First-principles data

Within DFT-HSE06, NbO4Y (space group #115) (under 12 GPa pressure) is found to have a calculated direct band gap of 3.575 eV. In the lab, NbO4Y (monoclinic fergusonite, C2/c) at ambient pressure shows a band gap of 4.56 eV (powder, 300 K, diffuse reflectance).
Within DFT-PBEsol, Cd2Be2ZnTe5 (space group R3m) is found to have a mean atomic volume of 27.9 A^3/atom.
Within DFT-r2SCAN, CuF8Na4Pd (space group #2) (biaxial ε∥ = -1.6%, (100) plane) (remark: doubtful) is found to have a calculated electronic band gap of 1.26 eV.
Within vdW-DF, CGe4Si3Sn2 (space group #44) is found to have a mean atomic volume of 23.7 A^3/atom.